How well do first-principles methods describe celestine (SrSO4)?

Volume: calculated: PBEsol 12.71 Å³/atom; LDA 12.07 Å³/atom; SCAN 12.62 Å³/atom; revPBE+D3 13.11 Å³/atom; PET-MAD (a learned potential that was trained on r²SCAN), at its own relaxed structure and not DFT's 12.78 Å³/atom; PBE0 13.02 Å³/atom; B3LYP 13.42 Å³/atom; HSEsol 12.52 Å³/atom; PBE 13.42 Å³/atom; optB88-vdW 12.91 Å³/atom; revTPSS 12.99 Å³/atom; HSE06 13.05 Å³/atom; LAK 12.89 Å³/atom; r²SCAN 12.84 Å³/atom | experiment: 12.83 Å³/atom (diffraction); 12.79 Å³/atom (diffraction); 12.78 Å³/atom (diffraction)
Density: calculated: r²SCAN+rVV10 4.04 g/cm³; r²SCAN 3.96 g/cm³; HSE06 3.9 g/cm³ | experiment: 3.97 g/cm³ (celestite (barite type))
Formation energy: calculated: PBE -2.199 eV/atom; PBE0 -2.322 eV/atom; MS2 -2.279 eV/atom; BEEF-vdW, with its ensemble's spread -2.23 eV/atom; HSEsol -2.416 eV/atom; RPA, on the r²SCAN structure -2.42 eV/atom; rev-vdW-DF2 -2.34 eV/atom; PBEsol -2.325 eV/atom; r²SCAN+D4 -2.466 eV/atom; HSE06+D3 -2.421 eV/atom; HSE06 -2.31 eV/atom; r²SCAN0 -2.466 eV/atom; r²SCAN -2.422 eV/atom; rVV10 -2.321 eV/atom | experiment: -1450 kJ/mol, or -2.51 eV per atom (formation enthalpy, at 298 K); -1453.1 kJ/mol, or -2.5101 eV/atom (formation enthalpy, 298 K); -345.3 kcal/mol, or -2.496 eV/atom (formation enthalpy, celestite, 298 K)
Static dielectric constant: calculated: r²SCAN+rVV10 15.1; r²SCAN 15.5; r²SCAN0 15.8 | experiment: 11.5 (celestite, at 1 MHz); 7.7 (celestine, single crystal, principal axis 1); 11.3 (at 400 MHz)
Highest zone-center phonon (calculated without LO-TO splitting): calculated: r²SCAN 1244 cm⁻¹; r²SCAN+rVV10 1245 cm⁻¹; HSE06 1271 cm⁻¹ | experiment: 1190 cm⁻¹ (295 K, Raman spectroscopy)